First-principles data

According to DFT-LDA, KAlSeTe in I212121 has a V/N of 30.5 Å3/atom.
According to hybrid DFT (HSE06), ordered Mg0.75Hg0.25S0.5Se0.5 in Pmm2, No. 25 has a V/N of 25.2 Å3/atom.
At the rVV10 level, NbPt2 in Immm, No. 71 ((001) plane strained biaxially by +0.8%) shows a V/N of 16.8 Å3/atom. Experimentally, unstrained NbPt2 (Immm) has a volume of 15.60 Å³/atom (diffraction).
At the rMS-RPBEl level, TiRhCu in C2/c, No. 15 ((010) plane strained biaxially by +4.5%) shows a V/N of 14.8 Å3/atom.
At the DFT-LDA level, SrCaNCl in P-3m1 shows a V/N of 19.7 Å3/atom.
According to optPBE-vdW, ordered InP0.4As0.4Sb0.2 in Cm, No. 8 (+0.8% uniaxial strain parallel to [100]) has a V/N of 30.1 Å3/atom.
At the DFT (r2SCAN) level, Li3Cl2At in Imm2, No. 44 shows a V/N of 24.9 Å3/atom.
According to hybrid DFT (HSE06), GeTe2 (germanium ditelluride) in I4/mcm, No. 140 has a V/N of 27.8 Å3/atom.